Computed values

1. cubic ZrPtGe (F-43m, #216): PBEsol elastic modulus C44 78.70 GPa, isotropic Poisson ratio (VRH) 0.321, longitudinal acoustic velocity (polycrystalline average) 4.877 km s⁻¹, transverse sound velocity v_t of the polycrystalline aggregate 2.504 km s⁻¹, Debye temperature from elastic constants 311.7 K
2. trigonal MgZn2Se2Te (P3m1, #156): PET-OMAD-S (machine-learned potential) elastic modulus C44 15.21 GPa, isotropic Poisson ratio (VRH) 0.334, longitudinal acoustic velocity (polycrystalline average) 3.999 km s⁻¹, transverse sound velocity v_t of the polycrystalline aggregate 1.998 km s⁻¹, Debye temperature from elastic constants 226.4 K
3. cubic CaF2 (calcium fluoride) (Fm-3m, #225): PBEsol elastic modulus C44 33.54 GPa, isotropic Poisson ratio (VRH) 0.293, longitudinal acoustic velocity (polycrystalline average) 6.652 km s⁻¹, transverse sound velocity v_t of the polycrystalline aggregate 3.602 km s⁻¹, Debye temperature from elastic constants 504.9 K; vs lab value: C44 34.7 GPa (fluorite, single crystal, 293 K, ultrasonic), Poisson's ratio 0.28 (fluorite), longitudinal speed of sound 6800 m/s, or 6.8 km/s, transverse speed of sound 3760 m/s, Debye temperature 508 K (calorimetric, low-temperature heat capacity)
4. tetragonal WMoC (I4_1md, #109): PET-OMat-S (machine-learned potential) elastic modulus C44 146.3 GPa, isotropic Poisson ratio (VRH) 0.253, longitudinal acoustic velocity (polycrystalline average) 6.117 km s⁻¹, transverse sound velocity v_t of the polycrystalline aggregate 3.518 km s⁻¹, Debye temperature from elastic constants 499.3 K
5. trigonal CdHgTe2 (P3m1, #156): PBEsol elastic modulus C44 11.27 GPa, isotropic Poisson ratio (VRH) 0.354, longitudinal acoustic velocity (polycrystalline average) 2.942 km s⁻¹, transverse sound velocity v_t of the polycrystalline aggregate 1.399 km s⁻¹, Debye temperature from elastic constants 143.9 K
6. tetragonal NbHfCN (P4/mmm, #123): PET-OMat-S (machine-learned potential) elastic modulus C44 100.7 GPa, isotropic Poisson ratio (VRH) 0.270, longitudinal acoustic velocity (polycrystalline average) 6.548 km s⁻¹, transverse sound velocity v_t of the polycrystalline aggregate 3.678 km s⁻¹, Debye temperature from elastic constants 538.2 K
7. trigonal BeZn2S3 (P3m1, #156): PET-OMAD-S (machine-learned potential) elastic modulus C44 34.79 GPa, isotropic Poisson ratio (VRH) 0.292, longitudinal acoustic velocity (polycrystalline average) 5.981 km s⁻¹, transverse sound velocity v_t of the polycrystalline aggregate 3.243 km s⁻¹, Debye temperature from elastic constants 414.7 K
8. alpha-tantalum: r2SCAN elastic modulus C44 78.70 GPa, ħω_p (directional average) 8.873 eV, ρ × λ (directional average) 4.326 10⁻¹⁶ Ω m², isotropic Poisson ratio (VRH) 0.350, longitudinal acoustic velocity (polycrystalline average) 4.194 km s⁻¹, transverse sound velocity v_t of the polycrystalline aggregate 2.014 km s⁻¹; vs lab value: C44 82.6 GPa (cubic, single crystal, 298 K), plasma energy 7.2 eV (295 K, Drude fit), Poisson's ratio 0.342 (fiber), longitudinal speed of sound 4240 m/s (293 K), transverse speed of sound 2036 m/s (293 K)
9. tetragonal GaAlP2 (P-4m2, #115): PET-OMat-S (machine-learned potential) elastic modulus C44 61.52 GPa, isotropic Poisson ratio (VRH) 0.243, estimated Vickers hardness (empirical correlation) 7.314 GPa, longitudinal acoustic velocity (polycrystalline average) 6.724 km s⁻¹, transverse sound velocity v_t of the polycrystalline aggregate 3.919 km s⁻¹, Debye temperature from elastic constants 470.0 K
10. cubic LiAg2Al (Fm-3m, #225): PBEsol elastic modulus C44 63.71 GPa, isotropic Poisson ratio (VRH) 0.310, longitudinal acoustic velocity (polycrystalline average) 4.474 km s⁻¹, transverse sound velocity v_t of the polycrystalline aggregate 2.346 km s⁻¹, Debye temperature from elastic constants 315.7 K
11. rhombohedral ZrVN2 (R-3m, #166): PET-OMAD-S (machine-learned potential) elastic modulus C44 181.8 GPa, isotropic Poisson ratio (VRH) 0.292, longitudinal acoustic velocity (polycrystalline average) 7.966 km s⁻¹, transverse sound velocity v_t of the polycrystalline aggregate 4.321 km s⁻¹, Debye temperature from elastic constants 664.6 K
12. tetragonal RuRhAl2 (P4/mmm, #123): MACE-MPA-0 (machine-learned potential) elastic modulus C44 127.7 GPa, isotropic Poisson ratio (VRH) 0.230, longitudinal acoustic velocity (polycrystalline average) 6.953 km s⁻¹, transverse sound velocity v_t of the polycrystalline aggregate 4.116 km s⁻¹, Debye temperature from elastic constants 569.6 K